Computed values

Q: What does AM05 give for orthorhombic InYAl2N4 (Pmm2) (remark: doubtful: it includes the strain energy of another functional's geometry)?
A: The formation energy from the elements is -1.00 eV atom⁻¹.

Task: estimate the DFT-PBE result for HfZrN2 (P4/nmm) (+2% biaxial strain in the (001) plane, other dimensions held).
Answer: average distance from each atom to its closest neighbor 2.262 angstrom, shortest center-to-vertex distance in the Hf coordination polyhedron 2.239 angstrom and d_max from Hf to its first coordination shell 2.328 angstrom

Q: What does DFT-PBE give for monoclinic ordered Ga0.5Al0.5N (Cm) (biaxial ε_∥ = -1.2%, (001) plane)?
A: The mean atomic volume is 11.0 Å^3/atom.

Task: estimate the DFT-PBE result for trigonal PbSi2CGe2 (P3m1).
Answer: mean atomic volume 21.5 Å^3/atom

Q: What does PET-MAD-S 1.6 (machine-learned potential) give for trigonal VMoN2 (P-3m1) (P-3m1 site ordering, fraction of unlike pairs = 12%)?
A: The mean atomic volume is 9.3 Å^3/atom.

Task: estimate the LAK result for rhombohedral ScBiFe2O6 (R3) (spin polarisation off).
Answer: near-Fermi-level density of states (DOS, window half-width ≈ 0.2 eV) 0.659 states/eV per atom

Q: What does DFT (LDA) give for AlB2-type YSi2 (biaxial ε_∥ = +1%, (0001) plane)?
A: The mean atomic volume is 18.3 Å^3/atom.
Measurements on unstrained YSi2 (P6/mmm) find a volume of 17.53 Å³/atom (diffraction).

Q: What does PET-OMat-S (machine-learned potential) give for cubic Fe4C (Pm-3m)?
A: The polycrystalline longitudinal sound velocity is 5.989 km/s, the isotropic aggregate V_S is 2.535 km/s and the θ_D from elastic constants is 387.9 K.

Q: What does DFT (LDA) give for TiO2(B) (C2/m) (+0.8% biaxial strain in the (001) plane)?
A: The energy relative to the unstrained structure is 1.843 meV atom⁻¹ and the mean in-plane stress (negative in compression) is 3.190 GPa.

Task: estimate the DFT-r2SCAN result for Mn2AlGa2 (Cmmm).
Answer: near-Fermi-level density of states (DOS, window half-width ≈ 0.2 eV) 0.454 states/eV per atom, spin polarization around the Fermi energy -24.00 % and largest local magnetic moment (spin contribution) 3.361 Bohr magnetons

Q: What does DFT-PBE give for LiVO2 (I41/amd) (-2.4% uniaxial strain along [110])?
A: The mean atomic volume is 8.7 Å^3/atom.

Q: What does vdW-DF-cx give for Ni2Ag3Cu2Ga (Pmmm) (-2% biaxial strain in the (001) plane)?
A: The DOS(E_F) is 0.301 states/eV per atom.